First-principles data

The (120) surface of Cd4ZnTe5 [I-4] was studied in r2SCAN+rVV10, where its γ_surf equals 0.4 J m-2.

Hg2Ru2O7 [Fd-3m] was studied in r2SCAN, where its net spin moment equals 0.0 Bohr magnetons per atom.

Within r2SCAN, γ-tellurium dioxide is found to have a formation energy from the elements of -1.1 eV per atom. Measurements on TeO2 (P43212) find a formation enthalpy of -322.7 kJ/mol (298.15 K).

Within r2SCAN, ScTa2Al4 [I4/mmm, tetragonal] is found to have a density of 6.92 g cm⁻³, an energy relative to competing phases of 25 meV per atom, an energy of cohesion of 5.29 eV per atom and a DOS at E_F of 0.35 per eV per atom.